Computed values

Compound & Space group & System & experiment & Theory & Remark & Result \\
\hline
Ag2CuSiTe4 & I-42m, #121 & +3% [001] uniaxial strain, lateral dimensions fixed & - & PET-OMAD-S (machine-learned potential) & without LO-TO splitting & highest-frequency Γ mode without LO–TO splitting 313 cm^-1 \\
Sn3N4 & R-3m, #166 & - & - & mBJ & - & hole effective mass mh* harmonically averaged over directions 0.277 m_0 \\
LiYAuAl & F-43m & - & - & TASK & - & average electron effective mass 0.53 m_0 \\
ordered W0.5Mo0.5Se1.25Te0.75 & P3m1, #156 & - & - & DFT-LDA & - & average electron effective mass 0.75 m_0 \\
Sc2Ge2Te7 & C2/m, #12 & - & - & GGA-PBEsol & - & frequency of the lowest Γ-point optical mode (negative values denote imaginary frequencies) -87.68 cm^-1 \\
InSb3STe5 & Pm, #6 & - & - & r²SCAN+D3(BJ) & - & average In-site bond length (6 nearest neighbors) 2.917 Å \\
Mg2ZnO3 & Cc, #9 & (001) biaxial strain, ε = +1.2% & - & HLE17 & - & computed Eg 3.72 eV \\
NaBiS2 & R-3m, #166 & fixed NaBiSe2 cell & - & r²SCAN & - & average nearest-neighbor distance ⟨dNN⟩ 2.949 Å; average S-site bond length (6 nearest neighbors) 3.001 Å \\
LaCo2Sb2 & Fmmm, #69 & - & - & r²SCAN & - & cell length a 6.192 Å; lattice parameter b 6.193 Å; lattice parameter c 10.72 Å; ρ_calc 8.086 g/cm3; average nearest-neighbor distance ⟨dNN⟩ 2.681 Å; mean Sb–neighbor distance (4 nearest neighbors) 2.492 Å \\
BaSr2ZnSi2O8 & P-3m1 & -2.25% biaxial strain in the (11-20) plane & - & HSE & - & computed Eg 6.55 eV \\
V4C2PS & P-6m2, #187 & - & - & RPA@r²SCAN & - & formation energy from the elements -0.78 eV atom⁻¹ \\
Li2NaZnF6 & Fm-3m, #225 & - & - & r²SCAN & - & frequency of the lowest Γ-point optical mode (negative values denote imaginary frequencies) -227.0 cm^-1 \\
TiVW6 & P4/mmm, #123 & - & - & WC & doubtful: the average over energy may be far from the value at the Fermi level itself, and can even change the other way & density of states N(E) averaged over approximately EF ± 0.2 eV 0.561 states/eV per atom \\
NiAs-type NbS & P63/mmc, #194 & uniaxial [1-100] strain of +2% & - & r²SCAN+SOC & - & density of states N(E) averaged over approximately EF ± 0.2 eV 0.640 states/eV per atom; average Fermi velocity 5.372 10⁵ m/s; elastic strain energy 3.101 meV/atom; uniaxial stress (tension positive) 3.455 GPa \\
ordered Mg0.25Hg0.25Zn0.5Te0.5Se0.5 & C2, #5 & - & - & r²SCAN & - & average electron effective mass 0.12 m_0 \\
2H-WSe2 & P63/mmc, #194 & - & highest zone-centre phonon = 310 cm⁻¹ (resonant Raman scattering) & rev-vdW-DF2 & without LO-TO splitting & highest-frequency Γ mode without LO–TO splitting 300 cm^-1 \\
YbPdLi4 & F-43m, #216 & - & - & r²SCAN & - & ρ_calc 4.726 g/cm3; average nearest-neighbor distance ⟨dNN⟩ 2.786 Å; cell length a 7.558 Å; average Li-site bond length (6 nearest neighbors) 2.672 Å \\
In4GeSb2Te & I-42m, #121 & - & - & GGA-PBEsol & - & atomic volume 33.5 Å³/atom \\
ordered Ga0.5Al0.5As0.25P0.5Sb0.25 & Cmm2, #35 & - & - & GGA-PBEsol & - & formation energy from the elements -0.32 eV atom⁻¹ \\
rhombohedral perovskite KNbO3 & - & (11-20) biaxial strain, ε = +1% & - & HSE12s & - & computed smallest valence-to-conduction band gap at the same k-point 4.936 eV \\
BiAlSe3 & R3m & - & - & MACE-MPA-0+D3(BJ) (machine-learned potential) & - & atomic volume 24.4 Å³/atom \\
Sc3Pd2Zn & P4/mmm, #123 & - & - & DFT-LDA & doubtful: it includes the strain energy of another functional's geometry & formation energy from the elements -0.74 eV atom⁻¹ \\
zinc blende CdO & - & - & CdO (Fm-3m): optical gap = 2.1 eV (mostly optical gaps, may exceed electronic gap) & PBE0-1/3 & - & computed Eg 2.35 eV \\
TaNbCuAl3 & R3m, #160 & - & - & r²SCAN & - & computed Eg 0.00 eV \\
MnRu2Bi & Fm-3m, #225 & - & - & DFT-LDA & - & formation energy from the elements 0.40 eV atom⁻¹ \\
Rh2ZnIn & P4/mmm, #123 & - & - & PET-OMat-S (machine-learned potential) & - & atomic volume 15.3 Å³/atom \\
SrGeF & R-3m, #166 & - & - & SOGGA11 & doubtful: it relaxed to a cell whose proportions differ from the given one's by over 8% & computed smallest valence-to-conduction band gap at the same k-point 0.460 eV \\
ordered Mg0.5Cd0.25Zn0.25Te0.75Se0.25 & Pmm2, #25 & - & - & GGA-PBEsol & - & atomic volume 30.3 Å³/atom \\
Cd3SSeTe & P3m1 & - & - & GGA-PBEsol & - & modulus of rigidity (Hill average) 14.87 GPa; E_VRH 40.54 GPa; C11 73.45 GPa; C12 39.14 GPa; C13 34.86 GPa; C33 80.64 GPa \\
La6AsPSe4 & C2/m, #12 & - & - & r²SCAN & - & atomic volume 28.6 Å³/atom \\
BaSr2S3 & P-3m1 & - & - & GGA-PBEsol & - & frequency of the lowest Γ-point optical mode (negative values denote imaginary frequencies) 74.79 cm^-1; orientation-averaged phonon thermal conductivity at 300 K 5.023 W/m·K; κL perpendicular to c at 300 K 5.034 W/m·K; lattice thermal conductivity κL along c at 300 K 5.001 W/m·K; mean phonon thermal conductivity κph at 300 K, excluding phonon-isotope scattering 5.053 W/m·K \\
Mn2RuC6As6 & P-31m, #162 & - & - & GGA-PBEsol & - & frequency of the lowest Γ-point optical mode (negative values denote imaginary frequencies) 12.96 cm^-1 \\